Calculations on YAlO3 [R32] (+1% biaxial strain in the (0001) plane) with r2SCAN yield a lattice parameter a of 5.401 angstrom, a unit cell dimension c of 13.62 angstrom, a mass per unit volume of 4.746 g/cc, an avg. NN distance rNN of 2.014 angstrom, a d_min(Y–first shell) of 2.151 angstrom and a maximum first-shell bond length around yttrium of 2.410 angstrom. Experiment gives unstrained YAlO3 (orthorhombic perovskite, Pnma) a density of 5.35 g/cm³.

With rev-vdW-DF2, we obtain for hexagonal TaReS4 [No. 187] a lattice parameter a of 3.286 angstrom, a unit cell dimension c of 11.86 angstrom, a mass per unit volume of 7.420 g/cc and an avg. NN distance rNN of 2.435 angstrom.

With PBE, we obtain for CuAl5S8 thiospinel a lattice parameter a of 10.03 angstrom, a mass per unit volume of 2.994 g/cc and an avg. NN distance rNN of 2.324 angstrom. Experimentally, Cu0.5Al2.5S4 (alloy, spinel, Fd-3m) has a density of 3.06 g/cm³ (X-ray density).

With LDA, we obtain for tetragonal SrCaZrTiO6 [No. 82] a lattice parameter a of 5.477 angstrom, a unit cell dimension c of 7.987 angstrom, a mass per unit volume of 5.029 g/cc, an avg. NN distance rNN of 2.056 angstrom, a d_min(Ti–first shell) of 1.938 angstrom and a maximum first-shell bond length around titanium of 1.940 angstrom.

With PBEsol, we obtain for monoclinic Pb2Bi2Te5 [No. 8] a lattice parameter a of 14.07 angstrom, a length of lattice vector b of 6.317 angstrom, a unit cell dimension c of 9.929 angstrom, a mass per unit volume of 7.787 g/cc, an avg. NN distance rNN of 3.067 angstrom and an interaxial angle β in the conventional cell of 134.7 deg. Experimentally, Pb2Bi2Te5 (Pb2Bi2Se5 type, P-3m1) has a density of 8.1 g/cm³ (film, from lattice parameters, electron diffraction).

Calculations on orthorhombic CoNiPAs [No. 25] (at 16 GPa) with r2SCAN yield a lattice parameter a of 3.394 angstrom, a length of lattice vector b of 4.822 angstrom, a unit cell dimension c of 5.838 angstrom, a mass per unit volume of 7.770 g/cc, an avg. NN distance rNN of 2.269 angstrom and a d_min(Co–first shell) of 2.239 angstrom.

Calculations on tetragonal Co2NiCu [No. 139] with PBEsol yield a lattice parameter a of 3.431 angstrom, a unit cell dimension c of 7.224 angstrom, a mass per unit volume of 9.379 g/cc and an avg. NN distance rNN of 2.426 angstrom.

Calculations on arsenopyrite-type CoSb2 (+3% biaxial strain in the (001) plane) with PBEsol yield a lattice parameter a of 6.632 angstrom, a length of lattice vector b of 6.511 angstrom, a unit cell dimension c of 6.463 angstrom, a mass per unit volume of 8.219 g/cc, an avg. NN distance rNN of 2.519 angstrom and a d_min(Co–first shell) of 2.494 angstrom. Experimentally, CoSb2 (P21/c) has a = 6.508, b = 6.388, c = 6.543 Å (powder, on the paper's own axes). Experimentally, unstrained CoSb2 (P21/c) has a density of 8.34 g/cm³ (300 K).

Calculations on orthorhombic ordered Hf0.25Ti0.75O2 [No. 65] (+1.5% biaxial strain in the (100) plane) with r2SCAN yield a lattice parameter a of 6.518 angstrom, a length of lattice vector b of 6.701 angstrom, a unit cell dimension c of 6.152 angstrom, a mass per unit volume of 5.563 g/cc, an avg. NN distance rNN of 1.980 angstrom and a d_min(Ti–first shell) of 1.952 angstrom.

With PBEsol, we obtain for chalcopyrite CuGaSe2 (+1% uniaxial strain along [110]) a lattice parameter a of 5.603 angstrom, a unit cell dimension c of 11.01 angstrom, a mass per unit volume of 5.595 g/cc, an avg. NN distance rNN of 2.398 angstrom, a d_min(Se–first shell) of 2.386 angstrom and a maximum first-shell bond length around selenium of 2.439 angstrom. Measurements on unstrained CuGaSe2 (chalcopyrite, I-42d) find a = 5.607, c = 11.054 Å and a density of 5.56 g/cm³.

With PBEsol, we obtain for trigonal TiCrAlC [No. 156] (-1.5% uniaxial strain along [0001]) a lattice parameter a of 2.927 angstrom, a unit cell dimension c of 25.80 angstrom, a mass per unit volume of 4.819 g/cc, an avg. NN distance rNN of 2.166 angstrom, a d_min(Ti–first shell) of 2.061 angstrom and a maximum first-shell bond length around titanium of 2.065 angstrom.

With PBEsol, we obtain for tetragonal BaMnSb2 [No. 139] (at 4 GPa) a lattice parameter a of 4.288 angstrom, a unit cell dimension c of 23.20 angstrom, a mass per unit volume of 6.785 g/cc, an avg. NN distance rNN of 2.934 angstrom, a d_min(Sb–first shell) of 2.646 angstrom and a maximum first-shell bond length around antimony of 3.032 angstrom. In experiments on BaMnSb2 (I4/mmm) at ambient pressure, a = 4.53, c = 24.34 Å (diffraction).